orthorhombic HfZrW2Mo2 (space group Imm2, orthorhombic) | PET-OMAD-S (machine-learned potential) | atomic volume: 18 A^3/atom
orthorhombic CrVSe4 (space group Imma, orthorhombic), at 1 GPa | DFT-PBE | atomic volume: 21 A^3/atom
orthorhombic AgCuS (space group Cmcm, orthorhombic), +1.2% uniaxial strain along [100] | DFT (r2SCAN) | atomic volume: 18 A^3/atom; vs experiment: unstrained AgCuS (Cmcm): volume 18.00 Å³/atom (diffraction)
monoclinic Ga2AlInO6 (space group Cm, monoclinic) | DFT-PBE | atomic volume: 12 A^3/atom
monoclinic LaAsS3 (space group P21/m, monoclinic) | DFT-PBE | atomic volume: 23 A^3/atom
CdMnS2 (space group R3m) | DFT-PBE (remark: not the ground state) | atomic volume: 24 A^3/atom
double perovskite Sr2ZnWO6 (space group P21/c, monoclinic) | DFT (LDA) | atomic volume: 12 A^3/atom; vs experiment: volume 12.52 Å³/atom (diffraction)
cubic Y4Sb2Te3 (space group P-43m, cubic) | DFT (r2SCAN) | atomic volume: 41 A^3/atom
cubic Ca2OsH6 (space group Fm-3m, cubic), +1% biaxial strain in the (110) plane | MACE-MPA-0 (machine-learned potential) | atomic volume: 11 A^3/atom
wolframite NiWO4, no spin | DFT-PBEsol | atomic volume: 10 A^3/atom; vs experiment: NiWO4 (P2/c): volume 10.65 Å³/atom (diffraction)
orthorhombic CoCuAl (space group Imma, orthorhombic), at 4 GPa | MACE-MPA-0 (machine-learned potential) | atomic volume: 12 A^3/atom
tetragonal SrMnSi2 (space group I4/mmm, tetragonal), at 4 GPa | MACE-MPA-0 (machine-learned potential) | atomic volume: 20 A^3/atom
trigonal HgSnSe3 (space group P3m1, trigonal), +1.2% uniaxial strain along [11-20] | DFT (LDA) | atomic volume: 24 A^3/atom
triclinic Na7LiB4O10 (space group P1, triclinic), +2% biaxial strain in the (001) plane | DFT-PBE | atomic volume: 12 A^3/atom
BAlAsSb (space group Pm) | WC | atomic volume: 21 A^3/atom
trigonal Mo2SeTe3 (space group P3m1, trigonal), P3m1 order with 20% unlike pairs | DFT (LDA) | atomic volume: 23 A^3/atom
trigonal CdHgZnTe3 (space group P3m1, trigonal) | PET-MAD-S 1.6 (machine-learned potential) | atomic volume: 33 A^3/atom
rhombohedral Li2Ca4AgCd (space group R-3m, rhombohedral) | PET-MAD-S 1.6 (machine-learned potential) | atomic volume: 28 A^3/atom
monoclinic Ta5WN3 (space group Cm, monoclinic), -1% biaxial strain in the (100) plane | DFT (r2SCAN) | atomic volume: 13 A^3/atom
trigonal GeSi2 (space group P-3m1, trigonal) | DFT-PBE | atomic volume: 22 A^3/atom
HfVSiGe (space group Pmm2), +1.2% biaxial strain in the (001) plane | PET-MAD-S 1.6 (machine-learned potential) (remark: doubtful: it relaxed to a cell whose proportions differ from the given one's by over 8%) | atomic volume: 16 A^3/atom
tetragonal InLiO (space group P4/mmm, tetragonal), at 5 GPa | PW91 | atomic volume: 13 A^3/atom
trigonal Sn3S4Se2 (space group P-3m1, trigonal), +0.75% biaxial strain in the (0001) plane | MACE-MPA-0+D3(BJ) (machine-learned potential) | atomic volume: 24 A^3/atom
SrGeTeS6 (space group P312) | DFT-PBE | atomic volume: 26 A^3/atom
trigonal Nb2CoCuSn2 (space group P3m1, trigonal), +3% uniaxial strain along [1-100] | DFT-PBE | atomic volume: 17 A^3/atom
tetragonal Hf2Au (space group I4/mmm, tetragonal) | SevenNet-l3i5 (machine-learned potential) | atomic volume: 21 A^3/atom; vs experiment: volume 20.19 Å³/atom (diffraction)
hexagonal AgGeN (space group P63mc, hexagonal) | DFT-PBEsol | atomic volume: 14 A^3/atom
beta-Sn (space group I41/amd, tetragonal) | DFT-PBEsol | atomic volume: 27 A^3/atom; vs experiment: volume 27.05 Å³/atom (diffraction)
tetragonal HfCoPtSi2 (space group I-4m2, tetragonal) | DFT-PBE | atomic volume: 15 A^3/atom
Pb2Si2CGe3 (space group Amm2) | DFT-PBEsol | atomic volume: 23 A^3/atom
orthorhombic PbSnSTe (space group Pmm2, orthorhombic) | DFT (r2SCAN) | atomic volume: 31 A^3/atom
Cu2TeSe (space group P-6m2) | DFT-PBEsol | atomic volume: 22 A^3/atom